{"compound": "CaSrMgMoO6", "space_group": "F-43m", "method": "r2SCAN+D3(BJ)", "remark": "without LO-TO splitting", "highest optical phonon frequency at Γ [1/cm]": 877}
{"compound": "SiPtO4", "space_group": "P2/m, #10", "method": "MACE-MPA-0 (machine-learned potential)", "remark": "doubtful", "mean atomic volume [Å3/atom]": 9.7}
{"compound": "LaFeGe3 (lanthanum iron germanide)", "space_group": "I4mm, #107", "method": "PBEsol", "softest optical mode frequency at q = 0 (negative if unstable) [1/cm]": 106.3}
{"compound": "ordered Mg0.2Hg0.6Zn0.2Te", "space_group": "R3m, #160", "system": "external pressure of 6 GPa", "method": "HSE06", "calculated smallest direct gap [eV]": 0.899}
{"compound": "MoRuGe (molybdenum ruthenium germanide)", "space_group": "P-6m2, #187", "method": "HSE06", "softest optical mode frequency at q = 0 (negative if unstable) [1/cm]": 105.8}
{"compound": "LaSiAl3", "space_group": "I4mm", "system": "on the lattice of LaGaAl3", "method": "r2SCAN+SOC", "density of states N(E) averaged over approximately EF ± 0.2 eV [states/eV per atom]": 0.398}
{"compound": "orthorhombic lanthanum yttrium oxide", "system": "biaxially strained by +2.4% in the (001) plane, cell otherwise fixed", "method": "PBEsol", "εs": 43.5, "experiment": "LaYO3 (Pnma): static permittivity = 29 (film, La2O3 and Y2O3 combined 1:1)"}
{"compound": "NaSr2AcTe2Se2", "space_group": "P2/m, #10", "method": "r2SCAN", "average electron effective mass [m_0]": 0.45}
{"compound": "GeSiC", "space_group": "Cm, #8", "method": "HSE06", "enthalpy of formation [eV/atom]": 0.40}
{"compound": "AgCuCdGeSe4", "space_group": "I-4, #82", "method": "vdW-DF2", "mean atomic volume [Å3/atom]": 28.7}
{"compound": "FrAgF5 (francium silver fluoride)", "space_group": "C2/m, #12", "system": "biaxially strained by +2% in the (010) plane, cell otherwise fixed", "method": "r2SCAN", "remark": "without LO-TO splitting", "highest optical phonon frequency at Γ [1/cm]": 600}
{"compound": "Zn2CdC3N6", "space_group": "C2/m", "method": "r2SCAN", "maximum zone-centre vibrational frequency of the computational cell [1/cm]": 2059, "E_mix (ref. CdCN2 and ZnCN2, both R-3m) [meV per atom]": 9.456}
{"compound": "lead hafnate", "space_group": "P2_1/m, #11", "method": "PET-OMAD-S (machine-learned potential)", "bulk elastic modulus [GPa]": 80, "experiment": "PbHfO3 (orthorhombic perovskite, Pbam): bulk modulus = 142 GPa"}
{"compound": "GeBi2Te4", "space_group": "R-3m", "method": "rVV10", "mean atomic volume [Å3/atom]": 33.9, "experiment": "volume = 29.61 Å³/atom (diffraction)"}
{"compound": "ordered W1.5Mo0.5Ru", "space_group": "P4/mmm, #123", "method": "HSE12s", "remark": "without LO-TO splitting", "highest optical phonon frequency at Γ [1/cm]": 257}
{"compound": "In5Si (indium silicide)", "space_group": "P2/m, #10", "method": "r2SCAN", "density of states N(E) averaged over approximately EF ± 0.4 eV [states/eV per atom]": 0.464, "maximum zone-centre vibrational frequency of the computational cell [1/cm]": 211.0}
{"compound": "MoInOCl4", "space_group": "C2, #5", "method": "r2SCAN+rVV10", "calculated density [g/cm³]": 3.739, "average nearest-neighbor distance [Å]": 2.269, "unit-cell parameter a [Å]": 11.83, "cell length b [Å]": 4.019, "unit cell dimension c [Å]": 7.300, "lattice parameter β (conventional cell) [deg]": 109.4}
{"compound": "Mg4PdCu", "space_group": "I422", "method": "r2SCAN", "calculated density [g/cm³]": 4.046, "average nearest-neighbor distance [Å]": 2.712, "unit-cell parameter a [Å]": 6.379, "unit cell dimension c [Å]": 5.389, "Pd-site bond length averaged over the 10 nearest neighbours [Å]": 2.715}
{"compound": "Sr2SH2", "space_group": "I4/mmm, #139", "method": "HSE06", "calculated E_gap [eV]": 3.59}
{"compound": "Cu2ZrS3 (copper zirconium sulfide)", "space_group": "C2/m, #12", "method": "HSE06", "mean atomic volume [Å3/atom]": 19.2}
{"compound": "Pt4Pd6LiCu intermetallic", "space_group": "I4/mmm, #139", "method": "SevenNet-0 (machine-learned potential)", "mean atomic volume [Å3/atom]": 14.8}
{"compound": "CaAg5 intermetallic", "space_group": "F-43m, #216", "method": "PBEsol", "density of states N(E) averaged over approximately EF ± 0.2 eV [states/eV per atom]": 0.429}
{"compound": "PbCd3Se4 (lead cadmium selenide)", "space_group": "Cm, #8", "method": "PBEsol", "calculated E_gap [eV]": 0.93}
{"compound": "Na2MgSnSe4", "space_group": "I-4", "method": "r2SCAN+D3(BJ)-ATM", "enthalpy of formation [eV/atom]": -1.06}